{"formula": "GaAl4As4Sb", "sg": "#44", "xc": "PET-MAD-S 1.6+D3(BJ) (machine-learned potential)", "enthalpy of formation [eV atom⁻¹]": -0.47}
{"formula": "Zn2Ga2O5", "sg": "#160", "case": "+3% biaxial strain in the (10-10) plane", "xc": "HSE06", "remark": "without LO-TO splitting", "highest phonon wavenumber at q = 0 (without LO–TO splitting) [1/cm]": 690}
{"formula": "In4NAs3", "sg": "#38", "case": "on the lattice of In4NP3", "xc": "r2SCAN", "density of states N(E) averaged over approximately E_F ± 0.2 eV [states/eV per atom]": 0.112}
{"formula": "SrCr2C2", "sg": "#139", "xc": "LDA", "net magnetization [μ_B/atom]": 0.00}
{"formula": "barium zinc oxysulfide", "sg": "#156", "xc": "r2SCAN+rVV10", "enthalpy of formation [eV atom⁻¹]": -2.03}
{"formula": "KHI2", "sg": "#194", "xc": "PBEsol", "ε_∞ (isotropic average)": 2.815, "long-wavelength refractive index n_∞ averaged over polarisation directions": 1.678, "birefringence (n_e − n_o)": 0.399}
{"formula": "In2Ga3P4Sb", "sg": "#160", "case": "+1.6% biaxial strain in the (0001) plane", "xc": "SOGGA", "mean atomic volume [Å3/atom]": 24.1}
{"formula": "Pb2CGe", "sg": "R3m", "xc": "HSE06", "density of states N(E) averaged over approximately E_F ± 0.2 eV [states/eV per atom]": 0.194}
{"formula": "rhombohedral Sb", "sg": "R-3m", "case": "-1.5% biaxial strain in the (10-10) plane", "xc": "v2-sregTM", "density of states N(E) averaged over approximately E_F ± 0.2 eV [states/eV per atom]": 0.064}
{"formula": "Mg2La2CuAgP4", "sg": "#8", "xc": "LDA", "calculated band gap [eV]": 0.54}
{"formula": "TiSnPtSe6", "sg": "#156", "case": "+2.4% biaxial strain in the (0001) plane", "xc": "PBEsol+DMFT", "largest long-lived d-shell local moment in the paramagnetic state [μ_B]": 0.122, "instantaneous d-shell moment (maximum over sites) [μ_B]": 1.445, "quasiparticle mass renormalization": 1.091}
{"formula": "BaMnWO6", "sg": "#149", "case": "-1% uniaxial strain along [11-20]", "xc": "PBEsol", "mean atomic volume [Å3/atom]": 14.1}
{"formula": "MgNiO2", "sg": "#47", "xc": "HSE06", "net magnetization [μ_B/atom]": 0.00}
{"formula": "Li3Cl2At", "sg": "Imm2", "xc": "r2SCAN", "mean atomic volume [Å3/atom]": 24.9}
{"formula": "ScMg3AlO6", "sg": "#160", "xc": "r2SCAN", "low-frequency dielectric constant": 10.2}
{"formula": "RuB2", "sg": "Pmmn", "case": "+1% biaxial strain in the (010) plane", "xc": "LDA", "density of states N(E) averaged over approximately E_F ± 0.2 eV [states/eV per atom]": 0.229}
{"formula": "YZnAsO", "sg": "#166", "xc": "r2SCAN", "remark": "doubtful", "CBM effective mass [m_0]": 0.36}
{"formula": "Zr3Mo3C4", "sg": "#5", "xc": "PBEsol", "enthalpy of formation [eV atom⁻¹]": -0.43}
{"formula": "Rb2BaSnI6", "sg": "#146", "xc": "rev-vdW-DF2", "remark": "doubtful", "hole effective mass (harmonic mean over directions) [m_0]": 1.591}
{"formula": "ScAgGaSn", "sg": "#47", "xc": "HSE06", "bulk elastic modulus [GPa]": 80}
{"formula": "BaSrBeAs2", "sg": "Cm", "xc": "r2SCAN", "average distance from Sr to its 8 nearest neighbors [Å]": 3.258, "average distance from Ba to its 8 nearest neighbors [Å]": 3.352}
{"formula": "AuGaSe2", "sg": "I-42m", "xc": "r2SCAN+D3(BJ)", "CBM effective mass [m_0]": 0.48}
{"formula": "TaCu", "sg": "#187", "case": "on the lattice of TaAl", "xc": "r2SCAN", "calculated band gap [eV]": 0.00}
{"formula": "TaNb5Co2", "sg": "#139", "xc": "HSE06", "enthalpy of formation [eV atom⁻¹]": 0.20}
{"formula": "potassium azide", "sg": "#166", "xc": "MS-PBEl", "mean atomic volume [Å3/atom]": 22.2, "experiment": "KN3 (I4/mcm): volume = 16.62 Å³/atom (diffraction)"}
{"formula": "Zr6CuSi2", "sg": "#189", "xc": "r2SCAN", "enthalpy of formation [eV atom⁻¹]": -0.52}
{"formula": "dimagnesium silicate", "sg": "#164", "xc": "SOGGA", "mean atomic volume [Å3/atom]": 10.4, "experiment": "Mg2SiO4 (Pnma): volume = 10.34 Å³/atom (diffraction)"}
{"formula": "Mg2Zn3O5", "sg": "#8", "case": "on the lattice of Cd2Zn3O5", "xc": "GW (G0W0 from HSE06)", "calculated lowest direct band-gap energy E_dir [eV]": 3.536, "experiment": "Zn0.6Mg0.4O (alloy, wurtzite, P63mc): optical gap = 4.35 eV (film, 298 K, direct-gap plot, excitonic edge, barrier layer, optical transmittance)"}
{"formula": "SnGe5", "sg": "#156", "case": "at 3 GPa", "xc": "PBEsol", "density of states N(E) averaged over approximately E_F ± 0.2 eV [states/eV per atom]": 0.047}
{"formula": "Li2Mg2TlGaO6", "sg": "C2", "case": "+1.5% biaxial strain in the (001) plane", "xc": "r2SCAN", "lattice constant a [Å]": 5.323, "unit-cell parameter b [Å]": 9.265, "unit cell dimension c [Å]": 5.190, "crystallographic density D_x [g/cm3]": 5.913, "mean NN distance [Å]": 2.065, "shortest bond length from Li to its first coordination sphere [Å]": 2.087}
{"formula": "CdSnZn2Te4", "sg": "C2/m", "xc": "r2SCAN+SOC", "remark": "doubtful: it includes the strain energy of another functional's geometry", "enthalpy of formation [eV atom⁻¹]": -0.28}
{"formula": "MgSbO2F", "sg": "#11", "case": "-2% uniaxial strain along [001]", "xc": "r2SCAN+rVV10", "strain energy [meV/atom]": 1.604, "uniaxial stress σ (positive in tension) [GPa]": -1.952}